DFT results

At the PBEsol on HSE06 bands with spin–orbit coupling level, c-boron nitride (at a pressure of 2 GPa) shows a μ_n (directional avg., T = 300 K) of 1187 cm² V⁻¹ s⁻¹ and an orientation-averaged mobility of holes at 300 K of 355.3 cm² V⁻¹ s⁻¹. As measured, BN (cubic, F-43m) at ambient pressure has a hole mobility of 500 cm²/(V s) (300 K). As measured, BN (zincblende, F-43m) has an electron mobility of 200 cm²/(V s) (n-type, highest achieved, donor density 6e16 cm-3). At the HSEsol level, zinc-blende gallium nitride [F-43m] shows a theoretical E_g (direct) of 2.995 eV. In experiments on it, the band gap is 3.28 eV (zincblende, 0 K). According to DFT (PBEsol), löllingite (iron diarsenide) has a distance from iron to the furthest atom in its first coordination sphere of 2.353 Å. At the DFT (PBEsol) level, ferroelectric sodium nitrite (+0.5% (010) biaxial strain) shows an effective mass of electrons of 2.80 m_e. At the vdW-DF-C09 level, C2HfSi [P-4m2] (-0.75% (001) biaxial strain) shows a strain-induced change in total energy of 1.255 meV per atom and an average in-plane stress (tensile positive) of -2.050 GPa. According to PET-OMAD-S (machine-learned potential), zircon-type lutetium phosphate [I41/amd] (at a pressure of 3 GPa) has an elastic stiffness coefficient c44 of 29.11 GPa, a Poisson's ratio (Hill) of 0.307, an aggregate compressional wave velocity V_P of 5.130 km/s, an isotropic aggregate V_S of 2.706 km/s and a Debye temperature from elastic wave velocities of 401.3 K. Measurements on LuPO4 (I41/amd) at ambient pressure find a C44 of 84.6 GPa (Brillouin scattering), a Poisson's ratio of 0.31 (Hill average of elastic constants measured by Brillouin scattering), a longitudinal speed of sound of 6.396 km/s (single crystal, Hill average of earlier measured single-crystal elastic constants), a transverse speed of sound of 3.35 km/s (as a Hill average, from the elastic constants) and a Debye temperature of 495 K (as a Hill average, from the elastic constants). At the DFT (PBEsol) level, B3 aluminum phosphide shows a lattice parameter along the a axis of 5.467 Å, a ρ_calc of 2.355 g/cc, an average nearest-neighbor distance of 2.367 Å, a d_min(P–first shell) of 2.367 Å and a distance from phosphorus to the furthest atom in its first coordination sphere of 2.367 Å. In the lab, AlP (F-43m) shows a = 5.451 Å (cubic) and a density of 2.42 g/cm³ (zincblende, 298 K). At the DFT (PBEsol) level, wurtzite aluminum nitride (-2% (0001) biaxial strain) shows a lowest Γ-point phonon frequency excluding acoustic modes (imaginary reported as negative) of 224.5 cm^-1, a Tr(κ_L)/3 at 300 K of 363.1 W/m·K, a lattice contribution to the thermal conductivity normal to the c axis at 300 K of 374.9 W/m·K, a lattice thermal conductivity κ_L along c at 300 K of 339.4 W/m·K and a mean κ_lat of the monoisotopic crystal at T = 300 K of 363.6 W/m·K. Experiment gives unstrained AlN (P63mc) a thermal conductivity of 260 W/(m K) (ceramic, >99.8% purity), a thermal conductivity of 250 W/(m K) (ceramic) and a thermal conductivity of 180 W/(m K) (substrate ceramic). According to DFT (r2SCAN), KTaSe3 [Pm-3m] has a volume per atom of 26.3 Å^3/atom. According to PET-OMAD-S (machine-learned potential), Ag4Sc [I4/m] has an elastic stiffness coefficient c44 of 68.86 GPa, a Poisson's ratio (Hill) of 0.331, an aggregate compressional wave velocity V_P of 4.219 km/s, an isotropic aggregate V_S of 2.123 km/s and a Debye temperature from elastic wave velocities of 274.8 K. According to PBE+D3(BJ), AlGaO3 [R3m] (+1% (0001) biaxial strain) has a strain component in the direction normal to (0001) of -2.731 %. At the DFT (PBEsol) level, rock-salt KCl [Fm-3m] (at 2 GPa) shows an elastic stiffness coefficient c44 of 5.42 GPa, a Poisson's ratio (Hill) of 0.319, an aggregate compressional wave velocity V_P of 4.438 km/s, an isotropic aggregate V_S of 2.286 km/s and a Debye temperature from elastic wave velocities of 251.1 K. In the lab, KCl (Fm-3m) at ambient pressure shows a Debye temperature of 230 K (low-temperature value). In the lab, KCl (NaCl structure, Fm-3m) at ambient pressure shows a transverse speed of sound of 2.178 km/s (polycrystal, derived from elastic constants and density, VRH average). In the lab, KCl (rock salt, Fm-3m) at ambient pressure shows a longitudinal speed of sound of 3.945 km/s (295 K, Hill average from single-crystal elastic constants, ultrasonic pulse). In the lab, KCl (rock-salt, Fm-3m) at ambient pressure shows a C44 of 6.2 GPa (single crystal, 293 K). In the lab, KCl (sylvite, Fm-3m) at ambient pressure shows a Poisson's ratio of 0.27 (isotropic polycrystal average). According to PET-OMAD-S (machine-learned potential), Mo2Ta [I4/mmm] has a volume per atom of 16.0 Å^3/atom. At the PET-OMAD-S (machine-learned potential) level, zinc-blende gallium phosphide (-1.6% (001) biaxial strain) shows a strain-induced change in total energy of 4.111 meV per atom and an average in-plane stress (tensile positive) of -2.057 GPa. According to DFT (PBEsol), Ga3Pt [Pm-3n] has a ρ_calc of 10.82 g/cc, an average nearest-neighbor distance of 2.568 Å, a lattice parameter along the a axis of 4.988 Å and a mean distance d_avg of the 14 nearest atoms from the Ga site of 2.898 Å. According to PET-MAD-S 1.6 (machine-learned potential), Cd2ZnS2Se [I-4m2] has an enthalpy of formation of -0.84 eV atom⁻¹.